Calculated properties

Task: estimate the r²SCAN+rVV10 result for orthorhombic CuAu6Al2 (Fmmm).
Answer: magnetic moment 0.0 μ_B/atom

Q: What does DFT (r2SCAN) give for inverse Heusler Fe2CoSi?
A: The magnetic moment is 1.3 μ_B/atom.
As measured, it has a saturation moment per atom of 1.22 μB (polycrystal, 5 K, SQUID magnetometry at 5 T).

Q: What does DFT (r2SCAN) give for orthorhombic ordered Hf0.5Ti1.5N (Amm2)?
A: The magnetic moment is 0.0 μ_B/atom.

Q: What does hybrid DFT (HSE06) give for Zn2GeTe4 (I-4)?
A: The magnetic moment is 0.0 μ_B/atom.

Task: estimate the hybrid DFT (HSE06) result for MgSiSb2 (I-42d).
Answer: magnetic moment 0.0 μ_B/atom

Task: estimate the DFT (r2SCAN) result for monoclinic BaSrCaWO6 (Cm).
Answer: magnetic moment 0.0 μ_B/atom

Q: What does DFT (r2SCAN) give for Ni3AlO6 (P-3m1) (remark: the magnetic order is undecided)?
A: The magnetic moment is 0.3 μ_B/atom.

Task: estimate the hybrid DFT (HSE06) result for orthorhombic MgCd2Se3 (Imm2).
Answer: magnetic moment 0.0 μ_B/atom

Task: estimate the r²SCANh result for monoclinic LaLu7Ta8O32 (C2).
Answer: magnetic moment 0.0 μ_B/atom

Q: What does DFT (r2SCAN) give for tetragonal Pd3Al2 (I4/mmm)?
A: The magnetic moment is 0.0 μ_B/atom.

Task: estimate the hybrid DFT (HSE06) result for triclinic Sm2MnRhO6 (P-1) (remark: 4f moments left out).
Answer: magnetic moment 0.0 μ_B/atom

Q: What does DFT (r2SCAN) give for Sr5Al10Si14O48 (P1)?
A: The magnetic moment is 0.0 μ_B/atom.